CuIn2TiO6 [Pmma, orthorhombic] was studied in r²SCAN+U, where its largest atomic moment equals 0.66 μB, its magnetisation equals 0.00 T and its lead of parallel spins over the best other order equals -4 meV per magnetic atom.

Within r²SCAN, VO (vanadium monoxide) [Cmcm, orthorhombic] is found to have a largest atomic moment of 1.97 μB, a magnetisation of 0.00 T and a lead of parallel spins over the best other order of -501 meV per magnetic atom.

Within r²SCAN, GdScCl6 [R-3, rhombohedral] is found to have a largest atomic moment of 6.95 μB, a magnetisation of 0.38 T and a lead of parallel spins over the best other order of 0.0 meV per magnetic atom.

Mn2Fe3CoB2 [Amm2] was studied in r²SCAN, where its largest atomic moment equals 2.92 μB, its magnetisation equals 2.06 T, its size of the spin polarisation at Fermi level equals 0.0 % and its lead of parallel spins over the best other order equals 14.9 meV per magnetic atom.

Within r²SCAN+rVV10, Mn4CBr4 [I-4, tetragonal] is found to have a largest atomic moment of 3.65 μB, a magnetisation of 0.00 T and a lead of parallel spins over the best other order of -186 meV per magnetic atom.

Within r²SCAN+U, Li3V7O10 [P1, triclinic] is found to have a largest atomic moment of 2.03 μB, a magnetisation of 0.13 T and a lead of parallel spins over the best other order of -187.6 meV per magnetic atom.

Cs3FeO4 [Fmm2, orthorhombic] was studied in r²SCAN+U, where its largest atomic moment equals 2.32 μB, its magnetisation equals 0.00 T and its lead of parallel spins over the best other order equals -1 meV per magnetic atom.

BeMnCl4 [Cmcm, orthorhombic] was studied in r²SCAN+U, where its largest atomic moment equals 4.47 μB, its magnetisation equals 0.00 T and its lead of parallel spins over the best other order equals -1.8 meV per magnetic atom.

Pb2TiTcO6 [Imm2, orthorhombic] was studied in r²SCAN, where its largest atomic moment equals 1.18 μB, its magnetisation equals 0.17 T, its size of the spin polarisation at Fermi level equals 82 % and its lead of parallel spins over the best other order equals 39 meV per magnetic atom.

CoVO3 [Cc, monoclinic] was studied in r²SCAN+U, where its largest atomic moment equals 2.55 μB, its magnetisation equals 0.47 T and its lead of parallel spins over the best other order equals -22 meV per magnetic atom.

Ni2Mn5O12 [P-1, triclinic] was studied in GGA-PBE, where its largest atomic moment equals 2.35 μB and its lead of parallel spins over the best other order equals -117 meV per magnetic atom.

KCrO2 [R-3m] was studied in GGA-PBE, where its largest atomic moment equals 2.38 μB, its magnetisation equals 0.00 T and its lead of parallel spins over the best other order equals -24 meV per magnetic atom.

Within r²SCAN+U, Fe2OCl2 [I4/mmm, tetragonal] is found to have a largest atomic moment of 3.33 μB, a magnetisation of 0.00 T and a lead of parallel spins over the best other order of -57 meV per magnetic atom.

FeRhO4 [I41md, tetragonal] was studied in r²SCAN+U, where its largest atomic moment equals 3.71 μB, its magnetisation equals 0.57 T, its size of the spin polarisation at Fermi level equals 83 % and its lead of parallel spins over the best other order equals 18 meV per magnetic atom.

Within GGA-PBE, NpZn2 [P6/mmm, hexagonal] is found to have a largest atomic moment of 3.57 μB, a magnetisation of 0.88 T, a size of the spin polarisation at Fermi level of 57 % and a lead of parallel spins over the best other order of 28 meV per magnetic atom.

Within r²SCAN+U, KFeO2 (potassium ferrite) [R32, rhombohedral] is found to have a largest atomic moment of 3.66 μB, a magnetisation of 0.00 T and a lead of parallel spins over the best other order of -339 meV per magnetic atom. Measurements on KFeO2 (Pbca) find an ordered moment of 3.91 μB (for Fe, neutron powder diffraction).

NbMnCo [Cmcm] was studied in r²SCAN (remark: the magnetic order is undecided), where its largest atomic moment equals 2.80 μB, its magnetisation equals 0.22 T, its size of the spin polarisation at Fermi level equals 2 % and its lead of parallel spins over the best other order equals -44 meV per magnetic atom.

MnCoNi2 [P4/mmm, tetragonal] was studied in r²SCAN, where its largest atomic moment equals 3.54 μB, its magnetisation equals 1.76 T, its size of the spin polarisation at Fermi level equals 39 % and its lead of parallel spins over the best other order equals 99.8 meV per magnetic atom.

Within r²SCAN, LiEuH3 [Pm-3m] is found to have a largest atomic moment of 6.76 μB, a magnetisation of 1.58 T, a size of the spin polarisation at Fermi level of 100 % and a lead of parallel spins over the best other order of 26.1 meV per magnetic atom.

Li2MnSiO4 (lithium manganese silicate) [Pc, monoclinic] was studied in GGA-PBE, where its largest atomic moment equals 3.90 μB, its magnetisation equals 0.00 T and its lead of parallel spins over the best other order equals -11 meV per magnetic atom.

inverse perovskite Eu3SnO was studied in r²SCAN, where its largest atomic moment equals 6.68 μB, its magnetisation equals 1.95 T, its size of the spin polarisation at Fermi level equals 97 % and its lead of parallel spins over the best other order equals 27 meV per magnetic atom.

Within HSE, NiTcO3 [R3c] is found to have a largest atomic moment of 1.67 μB, a magnetisation of 0.00 T and a lead of parallel spins over the best other order of -92 meV per magnetic atom.

Within r²SCAN, CoOs2Ir5 [P4/nmm, tetragonal] is found to have a largest atomic moment of 2.00 μB, a magnetisation of 0.00 T, a size of the spin polarisation at Fermi level of 0.0 % and a lead of parallel spins over the best other order of -4.5 meV per magnetic atom.

CsFeH3 [P63/mmc, hexagonal] was studied in r²SCAN (remark: the magnetic order is undecided), where its largest atomic moment equals 2.09 μB, its magnetisation equals 0.00 T, its size of the spin polarisation at Fermi level equals 0.0 % and its lead of parallel spins over the best other order equals -2 meV per magnetic atom.

RbNiWCl6 [P2221, orthorhombic] was studied in r²SCAN+U+rVV10, where its largest atomic moment equals 1.81 μB, its magnetisation equals 0.00 T and its lead of parallel spins over the best other order equals -184 meV per magnetic atom.

K2LiCoF6 [Fm-3m, cubic] was studied in r²SCAN+U, where its largest atomic moment equals 3.15 μB, its magnetisation equals 0.00 T and its lead of parallel spins over the best other order equals -2 meV per magnetic atom.

Within r²SCAN+rVV10, Mn3Ni5Be8 [I4/mmm, tetragonal] is found to have a largest atomic moment of 2.94 μB, a magnetisation of 0.59 T, a size of the spin polarisation at Fermi level of 38 % and a lead of parallel spins over the best other order of 9 meV per magnetic atom.

GdSF [P4/nmm] was studied in r²SCAN, where its largest atomic moment equals 6.92 μB, its magnetisation equals 1.62 T and its lead of parallel spins over the best other order equals 1 meV per magnetic atom.

NpB6 (neptunium hexaboride) [Pm-3m, cubic] was studied in r²SCAN, where its largest atomic moment equals 3.79 μB, its magnetisation equals 0.00 T, its size of the spin polarisation at Fermi level equals 0.0 % and its lead of parallel spins over the best other order equals -252 meV per magnetic atom.

HfZrP [P63mc, hexagonal] was studied in r²SCAN, where its largest atomic moment equals 0.05 μB, its magnetisation equals 0.05 T and its size of the spin polarisation at Fermi level equals 42 %.

Within r²SCAN+U, TlMoF6 [C2/m, monoclinic] (remark: the magnetic order is undecided) is found to have a largest atomic moment of 0.53 μB, a magnetisation of 0.09 T and a lead of parallel spins over the best other order of 0.0 meV per magnetic atom.

Within r²SCAN, Cs2CdMnF6 [Fm-3m, cubic] is found to have a largest atomic moment of 4.25 μB, a magnetisation of 0.00 T and a lead of parallel spins over the best other order of -4 meV per magnetic atom.